Simulation summary

With PBE, we obtain for Ti4Si2PbGe [Pmmm] (superlattice, 1/1 stacking) (remark: doubtful: the cell's symmetry or starting geometry may have kept it from a lower structure) a ρ of 6.484 g/cm3, a ⟨dNN⟩ of 2.712 angstrom, a cell length a of 3.758 angstrom, a b lattice parameter of 3.908 angstrom, a unit-cell edge length c of 9.196 angstrom and a mean interatomic distance between germanium and its 12 nearest neighbouring atoms of 2.830 angstrom. With PBE, we obtain for HfZrMo2N4 (hafnium zirconium molybdenum nitride) [P-6m2] (superlattice, 1/1 stacking) a ρ of 9.656 g/cm3, a ⟨dNN⟩ of 2.209 angstrom, a cell length a of 2.964 angstrom, a unit-cell edge length c of 11.70 angstrom, a mean interatomic distance between hafnium and its 6 nearest neighbouring atoms of 2.316 angstrom and a mean interatomic distance between zirconium and its 6 nearest neighbouring atoms of 2.357 angstrom. With PBEsol, we obtain for TaCo3 [I4/mmm] a ρ of 12.64 g/cm3, a ⟨dNN⟩ of 2.545 angstrom, a cell length a of 3.600 angstrom, a unit-cell edge length c of 7.254 angstrom and a mean interatomic distance between tantalum and its 12 nearest neighbouring atoms of 2.552 angstrom. Measurements on TaCo3 (α, Cu3Au type, Pm-3m) find a density of 12.25 g/cm³ (X-ray density, metastable phase, X-ray diffraction). With PBE, we obtain for Nb2PSbS2 [Cm] a ρ of 5.732 g/cm3, a ⟨dNN⟩ of 2.512 angstrom, a cell length a of 8.843 angstrom, a b lattice parameter of 3.318 angstrom, a unit-cell edge length c of 8.020 angstrom and a conventional unit cell angle β of 97.47 degrees. With rev-vdW-DF2, we obtain for NbWS3Te [P3m1] (superlattice, 1/1 stacking) a ρ of 6.843 g/cm3, a ⟨dNN⟩ of 2.503 angstrom, a cell length a of 3.305 angstrom, a unit-cell edge length c of 12.84 angstrom, a mean interatomic distance between tungsten and its 6 nearest neighbouring atoms of 2.447 angstrom and a mean interatomic distance between niobium and its 6 nearest neighbouring atoms of 2.622 angstrom. With PBEsol, we obtain for Hf3O (hafnium oxide) [P6_322] a ρ of 13.75 g/cm3, a ⟨dNN⟩ of 2.224 angstrom, a cell length a of 5.510 angstrom, a unit-cell edge length c of 5.065 angstrom and a mean interatomic distance between hafnium and its 2 nearest neighbouring atoms of 2.224 angstrom. Calculations on Ga2SbAs [P-4m2] (superlattice, 2/2 stacking) with PBE yield a ρ of 5.208 g/cm3, a ⟨dNN⟩ of 2.577 angstrom, a cell length a of 4.235 angstrom, a unit-cell edge length c of 11.95 angstrom, a mean interatomic distance between arsenic and its 4 nearest neighbouring atoms of 2.533 angstrom and a mean interatomic distance between antimony and its 4 nearest neighbouring atoms of 2.653 angstrom. With r2SCAN, we obtain for the Y-Ag-Mg-Sn compound Y2Ag2MgSn [P3m1] (superlattice, 1/1 stacking) a ρ of 6.180 g/cm3, a ⟨dNN⟩ of 2.881 angstrom, a cell length a of 4.694 angstrom, a unit-cell edge length c of 7.554 angstrom, a mean interatomic distance between tin and its 10 nearest neighbouring atoms of 3.136 angstrom and a mean interatomic distance between magnesium and its 10 nearest neighbouring atoms of 3.136 angstrom. With rVV10, we obtain for NbWTa2S3Te3Se2 [P3m1] (superlattice, 2/2 stacking) a ρ of 7.587 g/cm3, a ⟨dNN⟩ of 2.618 angstrom, a cell length a of 3.494 angstrom, a unit-cell edge length c of 52.80 angstrom, a mean interatomic distance between tungsten and its 6 nearest neighbouring atoms of 2.595 angstrom and a mean interatomic distance between niobium and its 6 nearest neighbouring atoms of 2.627 angstrom. Calculations on MgZnSSe [Pm] (superlattice, 1/1 stacking) with PBE yield a ρ of 3.573 g/cm3, a ⟨dNN⟩ of 2.423 angstrom, a cell length a of 6.599 angstrom, a b lattice parameter of 4.041 angstrom, a unit-cell edge length c of 6.998 angstrom and a conventional unit cell angle β of 90.05 degrees. With PBEsol, we obtain for NbVO4 (niobium vanadium oxide) [Cmmm] (superlattice, 1/1 stacking) a ρ of 5.341 g/cm3, a ⟨dNN⟩ of 1.971 angstrom, a cell length a of 6.568 angstrom, a b lattice parameter of 6.660 angstrom, a unit-cell edge length c of 2.954 angstrom and a mean interatomic distance between vanadium and its 6 nearest neighbouring atoms of 1.966 angstrom. Calculations on FeHgSb2 (iron mercury antimonide) [P-3m1] with PBEsol yield a ρ of 9.640 g/cm3, a ⟨dNN⟩ of 2.667 angstrom, a cell length a of 4.260 angstrom, a unit-cell edge length c of 5.478 angstrom and a mean interatomic distance between mercury and its 8 nearest neighbouring atoms of 2.959 angstrom. Calculations on MgFeS2O8 [Amm2] (superlattice, 2/2 stacking) with PBE yield a ρ of 3.208 g/cm3, a ⟨dNN⟩ of 1.574 angstrom, a cell length a of 13.32 angstrom, a b lattice parameter of 5.258 angstrom, a unit-cell edge length c of 8.053 angstrom and a mean interatomic distance between iron and its 6 nearest neighbouring atoms of 2.164 angstrom. Calculations on GaAlSbAs [Cm] (2 + 2 superlattice) with PBEsol yield a ρ of 4.725 g/cm3, a ⟨dNN⟩ of 2.509 angstrom, a cell length a of 13.83 angstrom, a b lattice parameter of 4.181 angstrom, a unit-cell edge length c of 7.242 angstrom and a conventional unit cell angle β of 100.1 degrees. With PBE, we obtain for Mg2SSe [Pmc2_1] a ρ of 2.659 g/cm3, a ⟨dNN⟩ of 2.498 angstrom, a cell length a of 4.154 angstrom, a b lattice parameter of 7.195 angstrom, a unit-cell edge length c of 6.671 angstrom and a mean interatomic distance between magnesium and its 4 nearest neighbouring atoms of 2.531 angstrom. Calculations on Cd2TeSe [P4/mmm] (superlattice, 3/3 stacking) with PBE yield a ρ of 6.801 g/cm3, a ⟨dNN⟩ of 2.874 angstrom, a cell length a of 4.196 angstrom, a unit-cell edge length c of 17.95 angstrom, a mean interatomic distance between tellurium and its 6 nearest neighbouring atoms of 3.028 angstrom and a mean interatomic distance between selenium and its 6 nearest neighbouring atoms of 2.923 angstrom. Calculations on the Ir-Pd-Au compound Ir4Pd3Au3 [Pmmm] (superlattice, 1/1 stacking) with PBEsol yield a ρ of 18.56 g/cm3, a ⟨dNN⟩ of 2.696 angstrom, a cell length a of 2.762 angstrom, a b lattice parameter of 3.923 angstrom, a unit-cell edge length c of 13.86 angstrom and a mean interatomic distance between palladium and its 12 nearest neighbouring atoms of 2.760 angstrom. With PBEsol, we obtain for rock-salt chromium nitride [Fm-3m] (remark: not the ground state) a ρ of 6.600 g/cm3, a ⟨dNN⟩ of 2.025 angstrom, a cell length a of 4.050 angstrom and a mean interatomic distance between chromium and its 6 nearest neighbouring atoms of 2.025 angstrom. Experimentally, it has a density of 6.14 g/cm³ (cubic, theoretical density) and a = 4.14 Å (cubic B1 rocksalt, paramagnetic, 300 K). Calculations on Cs2AgAuO2 (cesium silver gold oxide) [Amm2] (superlattice, 2/2 stacking) with r2SCAN yield a ρ of 5.506 g/cm3, a ⟨dNN⟩ of 2.353 angstrom, a cell length a of 11.37 angstrom, a b lattice parameter of 5.823 angstrom, a unit-cell edge length c of 10.98 angstrom and a mean interatomic distance between gold and its 2 nearest neighbouring atoms of 2.025 angstrom. Calculations on Li2NaSi (lithium sodium silicide) [I4/mmm] with PBE yield a ρ of 1.557 g/cm3, a ⟨dNN⟩ of 2.823 angstrom, a cell length a of 4.617 angstrom, a unit-cell edge length c of 6.500 angstrom and a mean interatomic distance between sodium and its 12 nearest neighbouring atoms of 2.968 angstrom. Calculations on HgZnSeS [R3m] (superlattice, 4/4 stacking) with PBE yield a ρ of 6.210 g/cm3, a ⟨dNN⟩ of 2.474 angstrom, a cell length a of 4.131 angstrom, a unit-cell edge length c of 81.87 angstrom, a mean interatomic distance between selenium and its 4 nearest neighbouring atoms of 2.582 angstrom and a mean interatomic distance between sulfur and its 4 nearest neighbouring atoms of 2.507 angstrom. With PBEsol, we obtain for Hf2SiGeO8 [I-4] a ρ of 8.184 g/cm3, a ⟨dNN⟩ of 1.786 angstrom, a cell length a of 4.779 angstrom, a unit-cell edge length c of 10.41 angstrom and a mean interatomic distance between hafnium and its 8 nearest neighbouring atoms of 2.178 angstrom. Calculations on SrLaGe4 (strontium lanthanum germanide) [P6/mmm] (superlattice, 1/1 stacking) with LDA yield a ρ of 6.112 g/cm3, a ⟨dNN⟩ of 2.781 angstrom, a cell length a of 4.370 angstrom, a unit-cell edge length c of 8.494 angstrom, a mean interatomic distance between lanthanum and its 12 nearest neighbouring atoms of 3.267 angstrom and a mean interatomic distance between strontium and its 12 nearest neighbouring atoms of 3.329 angstrom. With r2SCAN, we obtain for Ga2AsP [P-4m2] (superlattice, 2/2 stacking) a ρ of 4.746 g/cm3, a ⟨dNN⟩ of 2.399 angstrom, a cell length a of 3.930 angstrom, a unit-cell edge length c of 11.11 angstrom, a mean interatomic distance between phosphorus and its 4 nearest neighbouring atoms of 2.379 angstrom and a mean interatomic distance between arsenic and its 4 nearest neighbouring atoms of 2.435 angstrom. Calculations on InBAl2Sb2As2 [Pmm2] with PBEsol yield a ρ of 4.896 g/cm3, a ⟨dNN⟩ of 2.389 angstrom, a cell length a of 4.045 angstrom, a b lattice parameter of 8.248 angstrom, a unit-cell edge length c of 5.824 angstrom and a mean interatomic distance between arsenic and its 4 nearest neighbouring atoms of 2.469 angstrom. Calculations on WMoS2TeSe [P3m1] (superlattice, 1/1 stacking) with PBE+D3(BJ) yield a ρ of 7.855 g/cm3, a ⟨dNN⟩ of 2.485 angstrom, a cell length a of 3.267 angstrom, a unit-cell edge length c of 12.59 angstrom, a mean interatomic distance between selenium and its 3 nearest neighbouring atoms of 2.536 angstrom and a mean interatomic distance between tellurium and its 3 nearest neighbouring atoms of 2.713 angstrom. With PBE, we obtain for cubic gallium arsenide a ρ of 5.059 g/cm3, a ⟨dNN⟩ of 2.489 angstrom, a cell length a of 5.748 angstrom and a mean interatomic distance between arsenic and its 4 nearest neighbouring atoms of 2.489 angstrom. When it is measured, the density is 5.3169 g/cm³ (single crystal, 298 K) and a = 5.653 Å (zincblende, 300 K). With PBEsol, we obtain for AlGaCO [R3m] (superlattice, 1/1 stacking) a ρ of 4.336 g/cm3, a ⟨dNN⟩ of 1.930 angstrom, a cell length a of 3.244 angstrom, a unit-cell edge length c of 15.72 angstrom, a mean interatomic distance between gallium and its 4 nearest neighbouring atoms of 2.018 angstrom and a mean interatomic distance between aluminum and its 4 nearest neighbouring atoms of 1.953 angstrom. Calculations on Pb2Sn2S2TeSe [Pmm2] (superlattice, 2/2 stacking) with PBE yield a ρ of 6.371 g/cm3, a ⟨dNN⟩ of 2.898 angstrom, a cell length a of 4.282 angstrom, a b lattice parameter of 6.154 angstrom, a unit-cell edge length c of 18.25 angstrom and a mean interatomic distance between tellurium and its 6 nearest neighbouring atoms of 3.179 angstrom. With PBEsol, we obtain for AlB2-type TaB2 [P6/mmm] a ρ of 12.39 g/cm3, a ⟨dNN⟩ of 1.997 angstrom, a cell length a of 3.088 angstrom, a unit-cell edge length c of 3.288 angstrom and a mean interatomic distance between tantalum and its 12 nearest neighbouring atoms of 2.425 angstrom. When it is measured, the density is 12.58 g/cm³ and a = 3.098, c = 3.227 Å. Calculations on Na2BiSbS3Te [Cm] (superlattice, 1/1 stacking) with PBE yield a ρ of 4.778 g/cm3, a ⟨dNN⟩ of 2.825 angstrom, a cell length a of 14.22 angstrom, a b lattice parameter of 4.137 angstrom, a unit-cell edge length c of 7.190 angstrom and a conventional unit cell angle β of 99.46 degrees. Calculations on Li4BaNaSi2 (lithium barium sodium silicide) [P2_1/m] (superlattice, 2/2 stacking) with PBE yield a ρ of 2.196 g/cm3, a ⟨dNN⟩ of 2.799 angstrom, a cell length a of 6.346 angstrom, a b lattice parameter of 6.428 angstrom, a unit-cell edge length c of 9.054 angstrom and a conventional unit cell angle β of 90.42 degrees.